First-principles data

According to r2SCAN+rVV10, TlPd5CsTe2 (P-6m2) has a cell volume per atom of 22.7 Å³ per atom. At the r²SCAN level, C3H (P63/mcm) shows a R(58.4 nm) from TDDFT of 29.6 %, a R(30.4 nm) from TDDFT of 2.86 %, a TDDFT absorption depth at 58.4 nm of 5.3 nm and a TDDFT absorption depth at 30.4 nm of 22.7 nm. At the r2SCAN+rVV10 level, aurous sulfide (Pn-3m) shows a mean refractive index change per unit pressure of 14.01 10⁻³ per GPa, a stress-optical constant C_max of 85.8 per TPa, a largest longitudinal-mode acousto-optic figure of merit of 26.19 10⁻¹⁵ s³/kg and a largest Brillouin scattering figure of merit n⁷p²/ρv of 607 10⁻⁹ m² s/kg. At the r²SCAN level, Pt4VBa3 (I-43m) (wavelength: 633, thickness: 10) shows a minimum plasma energy over polarizations of 1.80 eV, a power reflection coefficient at 633 nm of 43 %, a −ε′/ε″ (633 nm) of 0.00, a CIE 1976 lightness (L*) of 73, a CIELAB a* of -2 and a b* (yellowness/blueness) of -1. In the lab, KBF4 (Pnma) shows a volume of 11.61 Å³/atom (diffraction). According to r2SCAN+rVV10, potassium fluoborate (F-43m) has a cell volume per atom of 16.1 Å³ per atom. According to r²SCAN, Co3InSnS2 (R-3m) has a formation energy of -0.33 eV per atom. According to r2SCAN+rVV10, Tl2Cu2HfTe4 (P42/mcm) has a formation energy of -0.45 eV per atom. According to r²SCAN, CsTaTe3 (P63/mmc) (wavelength: 633, thickness: 10) has a minimum plasma energy over polarizations of 0.97 eV, a power reflection coefficient at 633 nm of 35 %, a −ε′/ε″ (633 nm) of 0.00, a CIE 1976 lightness (L*) of 61, a CIELAB a* of 7 and a b* (yellowness/blueness) of 11. At the r²SCAN level, TcLaSi (P4/nmm) shows a cell volume per atom of 22.0 Å³ per atom. According to a learned potential, quasi-harmonic to first order, on a structure that the potential relaxed and DFT didn't, Pd2Y2H (P4/mmm) has an orientationally averaged coefficient of linear thermal expansion α at 300 K from a machine-learned interatomic potential of 13.0 ×10⁻⁶ K⁻¹, a linear thermal expansivity α averaged over 300–1000 K with a machine-learned force field of 14.1 ×10⁻⁶ K⁻¹, a thermodynamic Grüneisen parameter at 300 K computed with a machine-learned interatomic potential of 1.89, a constant-volume temperature derivative of pressure at 300 K from a machine-learned force field of 3.82 MPa/K, an α_a(300 K) from a machine-learned interatomic potential of 12.8 ×10⁻⁶ K⁻¹ and a coefficient of thermal expansion in the b direction at 300 K calculated with a machine learning interatomic potential of 12.8 ×10⁻⁶ K⁻¹. According to r2SCAN+rVV10, Rb3H2(OH) (Pm) has a magnetic moment per atom of 0.00 μB/atom. According to r²SCAN, HfCu2Tl2S4 (C2/m) has a magnetic moment per atom of 0.00 μB/atom.